Calculated properties

Crystal	Space group	System	Functional	Remark	Result	measured
In2GaAlP4	Pm	-1% uniaxial strain along [010]	GLLB-SC	-	calculated smallest direct gap 1.822 eV	-
GdScO3	Pnma	+3% uniaxial strain along [100]	hybrid DFT (HSE06)	without LO-TO splitting	maximum zone-center phonon frequency (no LO-TO splitting) 654 1/cm	unstrained GdScO3 (Pnma): highest zone-centre phonon = 669 cm⁻¹ (single crystal, polarized Raman scattering at room temperature)
B1 GaP	-	-	DFT (PBEsol)	without LO-TO splitting	maximum zone-center phonon frequency (no LO-TO splitting) 163 1/cm	GaP (F-43m): highest zone-centre phonon = 364.8 cm⁻¹ (far-infrared ellipsometry)
Mg3HgO4	Pmmm	-	hybrid DFT (HSE06)	-	calculated smallest direct gap 2.818 eV	-
BaAgP	P-6m2	-1.5% uniaxial strain along [0001]	hybrid DFT (HSE06)	-	strain averaged over the two transverse directions 0.208 %	-
V6MoRh	Cmmm	-	DFT (PBEsol)	-	lowest optical phonon frequency at Γ (imaginary shown as negative) 183.4 1/cm; λ 0.364; electron mean free path (EMFP) at 300 K 6.942 nm	-
spinel CdIn2O4	Fd-3m	+1.2% biaxial strain in the (111) plane	DFT (r2SCAN)	-	volume 14 Å³ per atom	unstrained CdIn2O4 (Fd-3m): volume = 13.75 Å³/atom (diffraction)
SrCdOTe	P6_3mc	-	DFT (r2SCAN)	without LO-TO splitting	maximum zone-center phonon frequency (no LO-TO splitting) 514 1/cm	-
delafossite CuAlO2	R-3m	-0.8% uniaxial strain along [11-20]	DFT (r2SCAN)	-	lattice parameter a 2.843 Å; lattice constant c 16.96 Å; density 5.167 g/cc; average nearest-neighbor distance 1.870 Å; distance from oxygen to the closest atom in its first coordination shell 1.861 Å; longest center-to-vertex distance in the O coordination polyhedron 1.908 Å	unstrained CuAlO2 (R-3m): a = 2.856, c = 16.94 Å (295 K, powder X-ray diffraction); unstrained CuAlO2 (delafossite, R-3m): density = 5.06 g/cm³
IrRhIn2	Fm-3m	-	PET-MAD-S 1.6 (machine-learned potential)	-	volume 17 Å³ per atom	-
ZnTiN2	P3m1	-	DFT (PBEsol)	-	low-frequency dielectric constant 144	-
GeO2	Pna2_1	+0.5% uniaxial strain along [100]	DFT (PBEsol)	-	low-frequency dielectric constant 5	unstrained GeO2 (P42/mnm): static permittivity = 14.5 (single crystal, in the basal plane, infrared reflectance)
Hg8S3SeTe4	P3m1	on the lattice of Cd8S3SeTe4	LC-ωPBE	-	calculated smallest direct gap 3.967 eV	-
ThCr2Si2-type LaNi2As2	-	-0.75% biaxial strain in the (001) plane	DFT (r2SCAN)	without LO-TO splitting	maximum zone-center phonon frequency (no LO-TO splitting) 240 1/cm	-
MgSnF6	R-3	-	DFT (LDA)	-	formation energy per atom -2.9 eV atom⁻¹	-
AlIn3P2AsSb	P1	+1% uniaxial strain along [010]	hybrid DFT (HSE06)	-	volume 27 Å³ per atom	-
Al4CO4	Cmc2_1	+1% biaxial strain in the (001) plane, other dimensions held	DFT (PBEsol)	-	low-frequency dielectric constant 6	-
AsF3	Pna2_1	at 3 GPa	HSE06+D3(BJ)	-	calculated smallest direct gap 6.678 eV	-
RbPtO6I	P312	+1.6% biaxial strain in the (11-20) plane	DFT (PBEsol)	without LO-TO splitting	maximum zone-center phonon frequency (no LO-TO splitting) 639 1/cm	-
Zr2AlN	R3m	-	MACE-MPA-0 (machine-learned potential)	-	formation energy per atom -1.1 eV atom⁻¹	-
Al6AsSb5	P3m1	-	HISS	-	calculated smallest direct gap 1.399 eV	-
GaAl2PAs2	P3m1	at 1 GPa	hybrid DFT (HSE06)	-	calculated smallest direct gap 2.405 eV	-
Tl2Se	P-3m1	on the lattice of In2Se	DFT (PBEsol)	-	lowest optical phonon frequency at Γ (imaginary shown as negative) 70.92 1/cm	-
normal spinel MgAl2O4	-	-0.8% uniaxial strain along [110]	DFT (PBEsol)	-	lowest optical phonon frequency at Γ (imaginary shown as negative) 251.5 1/cm; mean κ_lat (T = 300 K) 34.83 W/m·K; κl,avg (300 K, no isotope scattering) 35.24 W/m·K	unstrained MgAl2O4 (spinel, Fd-3m): thermal conductivity = 0.15 W/(cm K), or 15 W/(m K) (single crystal, 298 K)